First-principles data

formula	symmetry	system	functional	remark	result	experimental value
ordered W0.5Mo0.5S2	#187	-2% biaxial strain in the (0001) plane	PBE+D3(BJ)	without LO-TO splitting	top optical phonon 475 cm⁻¹	-
Ti2Ag	P63/mmc	on the lattice of Ti2Ga	PW91	-	density of states within about 0.2 eV of the Fermi level 1.373 states/eV per atom; spin polarisation near the Fermi level 10.39 %; largest spin moment on one atom 0.682 μB	-
IrCoSi2	P21	-	PW91	-	computed band gap 0.00 eV	-
ZnHgCdSe3	#156	-	PBE+D3(BJ)	-	lowest optical phonon at the zone centre (negative if imaginary) 20.10 cm⁻¹	-
AlTa	#123	-1% uniaxial strain along [001]	DFT (PBE)	without LO-TO splitting	top optical phonon 302 cm⁻¹	-
2H-ZnS	-	started as wurtzite	hybrid DFT (HSE06)	-	computed smallest direct gap 3.456 eV	band gap 3.91 eV (2H, 2 K, gap at Gamma)
Co2Si	#225	-	DFT (PBE)	-	density of states within about 0.2 eV of the Fermi level 1.420 states/eV per atom; mean Fermi velocity 2.967 10⁵ m/s; spin polarisation near the Fermi level -42.41 %; largest spin moment on one atom 0.290 μB; Drude plasma energy (mean over directions) 6.038 eV; resistivity times mean free path, ρλ (mean over directions) 5.138 10⁻¹⁶ Ω m²	-
CdInLi2	#225	at 2 GPa	DFT-LDA	-	density of states within about 0.2 eV of the Fermi level 0.255 states/eV per atom; shear modulus (Hill average) 34.10 GPa; Young's modulus (Hill average) 85.15 GPa; elastic constant C11 77.03 GPa; elastic constant C12 46.13 GPa; elastic constant C44 57.48 GPa	-
Al2GaScN4	#6	+4.5% biaxial strain in the (010) plane	PET-MAD-S 1.6 (machine-learned potential)	-	volume 12.4 Å³ per atom	-
HgZrCO	P3m1	-	MACE-MPA-0 (machine-learned potential)	-	elastic constant C11 122.7 GPa; elastic constant C12 84.16 GPa; elastic constant C13 83.68 GPa; elastic constant C33 126.1 GPa; elastic constant C44 -73.07 GPa	-
InNaBr4	#156	-1.5% uniaxial strain along [11-20], other dimensions held	PBE+D3(BJ)	-	mean distance to the nearest neighbour 2.860 Å; shortest distance from Br to its first shell of neighbours 2.827 Å; longest distance from Br to its first shell of neighbours 3.294 Å	-
Be3CdSSe3	#160	-	GW (G0W0 from PBE)	-	computed band gap 3.60 eV	-
ordered Ge0.25Si0.75O2	#12	-1% biaxial strain in the (100) plane	revPBE+D3(BJ)	-	mean electron mass 0.45 electron masses	-
B3 AlSb	-	-1.2% biaxial strain in the (111) plane	DFT (PBEsol)	-	volume 28.8 Å³ per atom	unstrained AlSb (F-43m): volume 28.86 Å³/atom (diffraction)
MnFeCoPd	Amm2	-	DFT (PBE)	-	lattice constant a 4.188 Å; lattice constant b 5.995 Å; lattice constant c 8.484 Å; density 8.611 g/cm³; mean distance to the nearest neighbour 2.526 Å	-
BiTlSe2	#166	at 6 GPa	MACE-MPA-0 (machine-learned potential)	-	volume 27.2 Å³ per atom	-
GaCuO2	#156	-	SevenNet-l3i5 (machine-learned potential)	-	elastic constant C44 15.20 GPa; Poisson's ratio (Hill average) 0.410; longitudinal speed of sound in a polycrystal 5.064 km/s; transverse speed of sound in a polycrystal 1.974 km/s; elastic Debye temperature 288.6 K	-
AuCs5Sb2	#166	-	HSE06@PBE	-	computed smallest direct gap 1.740 eV	-
TiSi3Ge4	#215	-	DFT (PBE)	-	elastic constant C44 25.20 GPa	-
NiPtPdRu	#47	on the lattice of RuCoPtNi	DFT (PBEsol)	-	net moment 0.00 μB per atom	-
ZrHf5N6	#164	-	PET-OMat-S (machine-learned potential)	-	bulk modulus 250 GPa	-
ZrPbO3	#38	-	DFT (PBE)	-	computed smallest direct gap 2.948 eV	-
ordered Sn0.5Ge0.5N	#46	+1% biaxial strain in the (001) plane	DFT (PBEsol)	-	mean electron mass 0.26 electron masses	-
ordered In0.5Al0.5Sb	#115	-	RPBE+D3	-	volume 32.6 Å³ per atom	-